Simulation summary

PET-OMat-S (machine-learned potential) gives Au10InSn [C2/m] a lowest zone-center optical phonon frequency (negative if imaginary) of 31.86 cm-1. DFT-HSE06 predicts that MgPbSeS [P1] has a density of 5.338 g/cm³, a mean distance to the closest neighbouring atom of 2.579 Å, an a-axis lattice constant of 4.065 Å, a cell length b of 7.135 Å, a c of 7.693 Å and a ⟨dNN⟩ (Pb site, 4-fold coordination) of 2.993 Å. HSE06+D3(BJ) predicts that Sn2SSeTe2 [P3m1] (+2% biaxial strain in the (0001) plane) has a total energy per atom referenced to zero strain of 6.558 meV per atom and a half-trace of the in-plane stress tensor (compression negative) of 1.966 GPa. DFT-PBEsol predicts that Cs2InScS4 [P-3m1] has a lowest zone-center optical phonon frequency (negative if imaginary) of 45.08 cm-1, a mean high-frequency relative permittivity of 6.058, a directionally averaged long-wavelength refractive index of 2.461 and a birefringence Δn (ne − no) of -0.180. r2SCAN+D3(BJ) predicts that Cu2MgSiO4 [C2/m] has a lowest zone-center optical phonon frequency (negative if imaginary) of 115.3 cm-1, a mean high-frequency relative permittivity of 5.296 and a directionally averaged long-wavelength refractive index of 2.301. DFT-r2SCAN predicts that Zr2TiRh9 [P-3m1] has an E_form of -0.71 eV/atom. r2SCAN+D3(BJ)-ATM predicts that Pd2Ga2Ge [P-3m1] has a mean density of states in a window of roughly ±0.2 eV centred on EF of 0.253 states/eV per atom. DFT-r2SCAN predicts that Cu2NiSiS4 [I-42m] (remark: not the ground state) has a net spin moment of 0.24 μB/atom. DFT-PBEsol predicts that KRbZnSe2 [Ima2] has a bulk modulus K of 22 GPa. TM gives KHSe [I4mm] a me* of 0.39 mₑ. When ScGa3 (Pm-3m) is measured, the band gap is 0 eV (a metal, no gap). BEEF-vdW gives ScGa3 [Fm-3m] a calculated band gap of 0.00 eV. DFT (LDA) predicts that ZrNi2Cu3 [Cmmm] has a mean density of states in a window of roughly ±0.4 eV centred on EF of 0.623 states/eV per atom. DFT-HSE06 gives Hf2ScN [P63/mmc] (-1.2% uniaxial strain along [11-20]) a mean density of states in a window of roughly ±0.2 eV centred on EF of 0.498 states/eV per atom, a total energy per atom referenced to zero strain of 1.998 meV per atom and an applied uniaxial stress (σ > 0 for tension) of -3.092 GPa. HSEsol gives NbGa [Cmcm] a Fermi-surface average of vF of 4.890 10⁵ m/s. DFT-r2SCAN predicts that WNbMo6 [Amm2] has a λe-ph of 0.312 and an electronic mean free path at T = 300 K of 16.28 nm. PET-MAD-S 1.6 (machine-learned potential) gives ordered Cs2Se0.5S2.5 [Cm] a bulk modulus K of 14 GPa. MACE-MPA-0 (machine-learned potential) gives Sr2HfO4 [Pbam] a mean atomic volume of 15.2 A^3/atom. DFT-r2SCAN predicts that Ir4RhAl5 [P4/m] has a calculated band gap of 0.00 eV. DFT-r2SCAN predicts that Ba2As [I4/mmm] has a lowest zone-center optical phonon frequency (negative if imaginary) of -27.39 cm-1. Measurements on SiO2 (amorphous, fused silica) find a band gap of 9.0 eV (298 K). DFT-HSE06 gives pyrite-type silicon dioxide a calculated band gap of 6.64 eV. PET-OMat-S (machine-learned potential) predicts that ordered Ti2Ge0.5Si0.5 [I422] has a Hill-averaged shear modulus GH of 91.61 GPa, a VRH Young's modulus of 223.7 GPa, an elastic stiffness c11 of 229.0 GPa, an elastic stiffness c12 of 95.28 GPa, an elastic stiffness c13 of 73.26 GPa and an elastic stiffness c33 of 261.4 GPa. DFT-PBEsol gives Sc4Mo4Sn3Ge [I4mm] (on the lattice of Sc4Nb4Sn3Ge) (remark: without LO-TO splitting) an ω_max(Γ) of 238 cm-1. PET-MAD-S 1.6 (machine-learned potential) gives Nowotny–Juza lithium zinc arsenide a mean atomic volume of 17.1 A^3/atom. MS1 gives YIrInGa4 [P4/mmm] a mean density of states in a window of roughly ±0.2 eV centred on EF of 0.270 states/eV per atom.